Simulation summary

In experiments on AlN (F-43m), the smallest direct gap is 5.93 eV (film, spectroscopic ellipsometry).
Q: What does HSE give for AlN in F-43m, no. 216 (ε_biax = +2% in the (111) plane)?
A: The computed lowest direct band-gap energy E_dir is 5.236 eV.

Task: estimate the GGA-PBEsol result for Al3As2Sb in P3m1 (+1.5% uniaxial strain along [0001]).
Answer: unit-cell parameter a 4.118 angstrom, lattice parameter c 10.29 angstrom, density 3.874 g cm⁻³, mean nearest-neighbour distance 2.506 angstrom, shortest bond length from As to its first coordination sphere 2.480 angstrom and longest As bond length in the first coordination shell 2.507 angstrom

Q: What does GGA-PBEsol give for PbMg2SeTe2 in Cm, no. 8?
A: The average volume per atom is 33 A^3/atom.

When unstrained Cs2PtI6 (Fm-3m) is measured, the band gap is 1.3 eV (powder, experimental gap).
Q: What does HSE06@PBE give for Cs2PtI6 in Fm-3m (on the lattice of Rb2PtI6)?
A: The computed Eg is 1.1 eV.

Q: What does PET-OMat-S+D3(BJ) (machine-learned potential) give for ordered W0.5Mo0.5SSe in P3m1, no. 156 (ε_biax = +1% in the (0001) plane)?
A: The E_strained − E_unstrained is 2.778 meV atom⁻¹ and the average in-plane normal stress (+ tensile, − compressive) is 2.368 GPa.

In experiments on YOF (R-3m), the band gap is 7.2 eV (powder).
Task: estimate the HSE06@PBE result for cubic YOF in F-43m, no. 216.
Answer: computed lowest direct band-gap energy E_dir 7.679 eV

Task: estimate the GGA-PBE result for In4Ga2NAs5 in C2, no. 5 (remark: doubtful: it includes the strain energy of another functional's geometry).
Answer: formation energy from the elements -0.1 eV/atom

Task: estimate the r²SCAN result for GeHf5N8 in I-4, no. 82.
Answer: computed Eg 2.0 eV

Task: estimate the GGA-PBEsol result for BaSc2HfO6 in P4/mmm, no. 123.
Answer: electron effective mass 0.56 m0

Q: What does r²SCAN give for Pb7Sn in P3m1, no. 156?
A: The density of states within about 0.2 eV of the Fermi energy is 0.240 states/eV per atom.

When LiNbO3 (R3c) is measured, the optical gap is 3.8 eV (single crystal, onset of fundamental absorption, approximate).
Q: What does HSE06@PBE give for paraelectric LiNbO3 in R-3c, no. 167?
A: The computed Eg is 4.5 eV.

Q: What does GGA-PBE give for Nb4Co7Cu in P2/m, no. 10 (+1.5% [001] uniaxial strain, lateral dimensions fixed)?
A: The mean nearest-neighbour distance is 2.500 angstrom, the shortest bond length from Nb to its first coordination sphere is 2.759 angstrom and the longest Nb bond length in the first coordination shell is 3.011 angstrom.

In the lab, Te (P3121) shows a C44 of 31.3 GPa (single crystal, 295 K, sound velocity), a Poisson's ratio of 0.33 (hexagonal), a longitudinal speed of sound of 2610 m/s (hexagonal, 293 K), a transverse speed of sound of 1.41 km/s (polycrystal, 98% dense, ultrasonic pulse-echo) and a Debye temperature of 153 K (low-temperature value).
Task: estimate the GGA-PBEsol result for trigonal Te in P3121 (remark: doubtful).
Answer: elastic constant C44 48.23 GPa, Poisson's ratio (Hill) 0.235, speed of sound (longitudinal, polycrystalline) 3.272 km/s, polycrystalline shear wave velocity 1.925 km/s and Debye characteristic temperature from elastic data 200.3 K

Task: estimate the SevenNet-l3i5 (machine-learned potential) result for Pt3Zn3SnSb in Pmm2, no. 25.
Answer: average volume per atom 17 A^3/atom

Task: estimate the r²SCAN result for ordered Ba0.5Sr0.5Ti0.5Zr0.5O3 in F-43m, no. 216.
Answer: computed lowest direct band-gap energy E_dir 2.852 eV

Task: estimate the PBE+D3(BJ) result for ordered Ga1.5Al0.5O3 in Cm, no. 8.
Answer: electron effective mass 0.28 m0

When unstrained ZrO2 (P21/c) is measured, the volume is 11.74 Å³/atom (diffraction).
Task: estimate the GGA-PBEsol result for rutile-type ZrO2 in P42/mnm (-0.75% biaxial strain in the (001) plane).
Answer: average volume per atom 13 A^3/atom

Task: estimate the GGA-PBEsol result for antifluorite Li2S.
Answer: softest optical mode frequency at q = 0 (negative if unstable) 334.9 1/cm, ε∞ (isotropic average) 3.964, n_avg (long-wavelength limit, mean over directions) 1.991 and ne − no 0.000

Task: estimate the vdW-DF-cx result for wurtzite GaSb in P6_3mc, no. 186 (-1.5% strain applied along the [0001] axis).
Answer: softest optical mode frequency at q = 0 (negative if unstable) 32.66 1/cm

Task: estimate the PET-OMAD-S (machine-learned potential) result for TaNb2WSi4 in R3m (remark: doubtful: it relaxed to a cell whose proportions differ from the given one's by over 8%).
Answer: Voigt–Reuss–Hill shear modulus 34.16 GPa, VRH-averaged elastic modulus E 95.73 GPa, elastic constant C11 215.1 GPa, elastic constant C12 143.2 GPa, elastic constant C13 144.6 GPa and elastic constant C33 172.8 GPa

Task: estimate the SCAN result for ordered KBeAs0.5Sb0.5 in P-6m2, no. 187.
Answer: electron effective mass 0.47 m0

Experiment gives SiO2 (P42/mnm) at ambient pressure an optical gap of 8.75 eV (single crystal, 290 K, optical absorption threshold).
Task: estimate the HSE result for stishovite (SiO2) (at 6 gigapascals).
Answer: computed lowest direct band-gap energy E_dir 7.538 eV

Q: What does rev-vdW-DF2 give for Ge2Al2Te5 in P-3m1, no. 164?
A: The unit-cell parameter a is 4.104 angstrom, the lattice parameter c is 16.86 angstrom, the density is 5.655 g cm⁻³, the mean nearest-neighbour distance is 2.860 angstrom, the shortest bond length from Te to its first coordination sphere is 2.733 angstrom and the longest Te bond length in the first coordination shell is 3.007 angstrom.

Task: estimate the PET-OMat-S+D3(BJ) (machine-learned potential) result for stannite Cu2ZnSnSe4 (ε_biax = -1.2% in the (001) plane).
Answer: E_strained − E_unstrained 1.404 meV atom⁻¹ and average in-plane normal stress (+ tensile, − compressive) -0.821 GPa

Measurements on unstrained CeO2 (fluorite, Fm-3m) find a smallest direct gap of 3.37 eV (powder, diffuse reflectance).
Task: estimate the GGA-PBE result for ceria (CeO2) in Fm-3m, no. 225 (-2% strain applied along the [110] axis).
Answer: computed lowest direct band-gap energy E_dir 1.957 eV

Task: estimate the MACE-MPA-0+D3(BJ) (machine-learned potential) result for Ga3As2Sb in Imm2, no. 44 (ε_biax = -1% in the (100) plane).
Answer: softest optical mode frequency at q = 0 (negative if unstable) 60.91 1/cm

Q: What does rev-vdW-DF2 give for ordered Sn0.5Ge0.5Se0.25S0.25Te0.5 in Pm, no. 6 (+3% (001) biaxial strain, out-of-plane dimension fixed)?
A: The mean nearest-neighbour distance is 2.692 angstrom, the shortest bond length from Sn to its first coordination sphere is 2.634 angstrom and the longest Sn bond length in the first coordination shell is 2.972 angstrom.

Q: What does GGA-PBE give for ordered InGa0.5Al0.5S3 in R3, no. 146 (remark: doubtful: it includes the strain energy of another functional's geometry)?
A: The formation energy from the elements is -0.6 eV/atom.

Experimentally, unstrained Cs2PtCl6 (Fm-3m) has an optical gap of 2.16 eV (powder).
Task: estimate the WC result for vacancy-ordered double perovskite Cs2PtCl6 (+0.5% strain applied along the [111] axis).
Answer: computed Eg 2.0 eV

Q: What does HSE give for TlGa3AlN5 in R3m?
A: The computed Eg is 0.8 eV.

Task: estimate the LDA result for Ga4PN3 in P-43m, no. 215 (at 10 gigapascals) (remark: without LO-TO splitting).
Answer: maximum zone-center phonon frequency (no LO-TO splitting) 614 1/cm

Task: estimate the PET-OMAD-S (machine-learned potential) result for MgCdSe2 in P3m1.
Answer: K0 47 GPa